- monoclinic Ag3Pd2Sn (C2): HISS+SOC volume 17.1 A^3/atom
- hexagonal LaCuIn (P-62m): DFT-PBEsol volume 22.6 A^3/atom
- TaOs (C2/c): PET-MAD-S 1.6 (machine-learned potential) volume 16.0 A^3/atom
- SnGeSe4 (P1): DFT-PBEsol volume 31.5 A^3/atom
- LiVSi2O6 clinopyroxene (C2/c): DFT-PBEsol volume 10.3 A^3/atom; vs measured: volume = 10.33 Å³/atom (diffraction)
- Ta4Pt4Si3Ge (Cm): DFT-r2SCAN volume 15.6 A^3/atom
- Pt2Si (I4/mmm): mBEEF volume 14.9 A^3/atom; vs measured: volume = 15.49 Å³/atom (diffraction)
- monoclinic Li6TaNbO8 (Pm): DFT-r2SCAN volume 11.1 A^3/atom
- triclinic SbPS (P1): HSE06+D3 volume 26.7 A^3/atom
- La4PdAg3 (P4/mmm): DFT-r2SCAN volume 27.0 A^3/atom
- trigonal HfLi3AuHg (P3m1): DFT-HSE06 volume 18.6 A^3/atom
- tetragonal Ga5NP4 (I-4): MACE-MPA-0+D3(BJ) (machine-learned potential) volume 18.0 A^3/atom
- PdNi5 (P-3m1): MEAM (force field) volume 11.8 A^3/atom
- In3Al2NP4 (Cm): r2SCAN+rVV10 volume 20.9 A^3/atom
- monoclinic Mo3Si4Ge2 (C2): DFT-PBEsol volume 13.8 A^3/atom
- orthorhombic SrSn2Te3 (Pmc21): DFT-PBEsol volume 32.5 A^3/atom